DFT results

TaFe2 (space group P63/mmc) | rev-vdW-DF2 | mean atomic volume: 12.6 Å³ per atom
L12 Rh3Nb | PBEsol | mean atomic volume: 14.2 Å³ per atom; vs observed: volume 14.43 Å³/atom (diffraction)
Ni3V2O8 (space group Cmce) | AM05 | spin magnetic moment μS on the nickel atom: 1.42 Bohr magnetons; vs observed: ordered moment 2.4 μB (single crystal, for Ni, 0.1 K, single-crystal neutron diffraction)
α-tin | B3LYP | Γ-point TO mode frequency: 183 cm^-1 | ωLO(Γ): 183 cm^-1; vs observed: zone-centre TO phonon 5.897 THz, or 196.7 cm⁻¹ (α (diamond)), zone-centre LO phonon 6 THz (α, 90 K, inelastic neutron scattering)
h-holmium manganite | optB88-vdW | elastic constant C33: 328 GPa | elastic constant C44: 93.9 GPa | elastic constant C66: 56.2 GPa
Pb4V2O21Se6 (space group Fdd2, No. 43) | rev-vdW-DF2 | heat of formation: -1.35 eV/atom
chalcopyrite AgGaSe2 (space group I-42d) | rev-vdW-DF2 | heat of formation: -0.40 eV/atom; vs observed: formation enthalpy -239.4 kJ/mol, or -0.6203 eV/atom (298 K, EMF)
AlPd2 (space group Pnma, No. 62) | r2SCAN+D3 | heat of formation: -0.84 eV/atom
Ho2Ba3P4S16 (space group Pbcn, No. 60) | revPBE | length of lattice vector a: 19.798 Å | lattice constant b: 10.594 Å | unit-cell edge length c: 12.962 Å; vs observed: a = 19.088, b = 10.248, c = 12.565 Å (293 K, diffraction, on the paper's own axes)
MgCu2-type Mo2Hf | vdW-DF2 | net spin moment: 0.00 μB/atom
InKSe2 (space group C2/c, No. 15), on the r2SCAN+rVV10 structure | PBEsol-1/2 | calculated Eg: 2.69 eV; vs observed: InKSe2 (C2/c): band gap 2.71 eV (film, UV/visible spectroscopy)
chalcopyrite zinc silicon arsenide | r2SCAN0 | heat of formation: -0.33 eV/atom; vs observed: formation enthalpy -92.9 kJ/mol
2H-molybdenum diselenide | PBE+D3 | elastic constant C33: 64.4 GPa | elastic constant C44: 22.0 GPa | elastic constant C66: 72.3 GPa; vs observed: C33 54.9 GPa (femtosecond pump-probe), C44 17.75 GPa (Raman spectroscopy), C66 71 GPa (single crystal, micro-Brillouin light scattering)
Cs4GeP4Se12 (space group Pca21, No. 29) | vdW-DF3-opt2 | length of lattice vector a: 14.212 Å | lattice constant b: 7.478 Å | unit-cell edge length c: 24.523 Å; vs observed: a = 14.327, b = 7.62, c = 24.63 Å (293 K, diffraction, on the paper's own axes)
Mn2BaP2 (space group I4/mmm, No. 139) | rVV10 | length of lattice vector a: 3.815 Å | unit-cell edge length c: 12.950 Å; vs observed: a = 4.037, c = 13.061 Å (diffraction)
chalcopyrite MgSiP2 (space group I-42d) | vdW-DF2 | length of lattice vector a: 5.776 Å | unit-cell edge length c: 10.554 Å; vs observed: a = 5.72, c = 10.11 Å